DFT results

tetragonal NpNi2Pb2 [I4/mmm] by DFT-LDA (remark: doubtful: it includes the strain energy of another functional's geometry) => ΔHf 0.46 eV per atom
monoclinic ordered In0.5Ga0.5AlO3 [Cm] by GGA-PBEsol => ΔHf -2.33 eV per atom
LaAlO3 [Pm-3m], on the lattice of LaTiO3 by DFT-LDA => theoretical minimum direct band gap 3.454 eV [measured: unstrained LaAlO3 (perovskite, R-3c): band gap 5.6 eV]
Ta3Co7MoAl [P3m1] by EAM (force field) => Voigt–Reuss–Hill shear modulus 46.94 GPa, Hill-averaged Young's modulus 128.5 GPa, elastic constant C11 251.4 GPa, elastic constant C12 128.3 GPa, elastic constant C13 120.1 GPa, elastic constant C33 231.4 GPa
tetragonal CoMn [P4/mmm], using the IrMn cell parameters by r2SCAN+SOC => net magnetization 0.73 μB/atom
rhombohedral COS [R3m], at 2 gigapascals by HSE06+BSE => binding energy of the lowest zero-momentum exciton 3.206 eV, spectral position of the lowest-energy bright exciton 4.981 eV, refractive index at 589 nm including excitonic effects 1.893 [measured: COS (R3m): refractive index 1.574 (film, at 670 nm, 50 K, two-angle laser interferometry)]
tetragonal ScAuSn5 [P4/mmm] by r²SCAN (remark: doubtful) => average DOS within approximately ±0.2 eV of the Fermi level 0.478 states/eV per atom
orthorhombic La3LuBiSb3 [Amm2], (001) in-plane biaxial strain of -0.75% by BEEF-vdW => average DOS within approximately ±0.2 eV of the Fermi level 0.128 states/eV per atom
monoclinic Na4HClBr2 [P2/m] by GGA-PBEsol => mean atomic volume 22.5 Å³/atom
tetragonal TiRh4Zn2Ge [P4/mmm], (001) in-plane biaxial strain of +2% by r²SCAN => lattice parameter along the a axis 4.294 angstrom, c-axis lattice parameter 5.981 angstrom, calculated density 9.982 g/cc, mean nearest-neighbour distance 2.606 angstrom, shortest Ti–neighbor distance in the first coordination shell 2.638 angstrom, maximum first-shell bond length around titanium 2.638 angstrom
Sc3Ni2Hg [P4/mmm] by PET-OMat-S (machine-learned potential) => bulk modulus K 93 GPa
monoclinic Ni5Ge [C2/m] by MACE-MPA-0 (machine-learned potential) => lowest optical-branch frequency at the BZ center (negative for an imaginary mode) 79.37 cm^-1